Simulation summary

K2NiCu4F2 (P4/nmm) / r2SCAN meta-GGA / bulk modulus 37 GPa
MgNiSb2O7 (P-1) / r²SCAN+U / bulk modulus 153 GPa
Ga4GeRb (Pmn2_1) / r²SCAN+rVV10 / bulk modulus 29 GPa
Cd2Mg5NiO8 (P4/mmm) / r²SCAN+U / bulk modulus 160 GPa
N2O3Zr3 (P-1) / r2SCAN meta-GGA / bulk modulus 163 GPa
Na6MgCd8Al8P16 (P1) / r2SCAN meta-GGA / bulk modulus 51 GPa
Al4B2BeO10 (P-1) / r2SCAN meta-GGA / bulk modulus 244 GPa
PbAl2O4 (Cmcm) / r2SCAN meta-GGA / bulk modulus 95 GPa
Ni2P (Fm-3m) / r2SCAN meta-GGA / bulk modulus 201 GPa
GaPtZn2 (P4/mmm) / r²SCAN+rVV10 / bulk modulus 151 GPa
AsRbS6 (P2_1/m) / r²SCAN+rVV10 / bulk modulus 11 GPa
AuS2Tl (Pmna) / r2SCAN meta-GGA / bulk modulus 28 GPa
Bi2MgO6 (P321) / r2SCAN meta-GGA / bulk modulus 145 GPa
CaAlCrO4 (P-1) / r2SCAN meta-GGA / bulk modulus 162 GPa
PbSrTe2 (I4_1/amd) / r²SCAN+rVV10 / bulk modulus 40 GPa
Ti3N4 (R-3m) / r2SCAN meta-GGA / bulk modulus 208 GPa; vs experiment: Ti3N4 (I-43d): bulk modulus 290 GPa (X-ray P-V equation of state in a diamond anvil cell)